Computed values

## Na2O5Si2 [I4/m, #87]
r2SCAN results
mean atomic volume: 14 Å³/atom
experiment: Na2O5Si2 (P21/c): volume = 13.64 Å³/atom (diffraction)

## N4NbScZr2 [I-4m2, #119]
r2SCAN results
magnetic moment: 0.0 μB/atom

## Cl24Li6NaPb8 (011) [P-1, #2]
r2SCAN results
IP: 7.2 eV

## Te5Y4 [I4/m, #87]
r2SCAN results
formation energy from the elements: -1.7 eV atom⁻¹

## AgSe5Sn4 [I4/m, #87]
r2SCAN+rVV10 results
calculated density: 6.46 g/cm³
E_compound − E_competing phases: 35 meV per atom
E_coh per atom: 3.45 eV atom⁻¹
Fermi-level density of states: 0.29 per eV per atom

## Ga2O12PbSr3Ta2 [R-3, #148], neutral V(O)
r2SCAN results
vacancy-induced Δμ_tot: 0.00 μ_B

## Ba3N6Ti2Zr (001) [Pmmn, #59]
r2SCAN results
ΔE_ads of undissociated CH4 at the r²SCAN level: -0.12 eV

## As3GeMg12N4 [Im-3m, #229]
r2SCAN results
mean atomic volume: 15 Å³/atom

## As2Ca4Ga2S3 [R-3m, #166]
r2SCAN results
calculated density: 3.58 g/cm³
E_compound − E_competing phases: 1 meV per atom
E_coh per atom: 4.30 eV atom⁻¹

## Ir2Th [Fd-3m, #227]
r2SCAN results
calculated density: 18.11 g/cm³
E_compound − E_competing phases: 7 meV per atom
E_coh per atom: 7.57 eV atom⁻¹
Fermi-level density of states: 1.04 per eV per atom

## cubic Laves phase YCo2 [Fd-3m], (331) surface
r2SCAN results
surface energy σ: 1.5 J m⁻²

## Ta2Pd3 [Pmmm]
r2SCAN results
calculated density: 14.23 g/cm³
E_compound − E_competing phases: 18 meV per atom
E_coh per atom: 6.05 eV atom⁻¹
Fermi-level density of states: 0.55 per eV per atom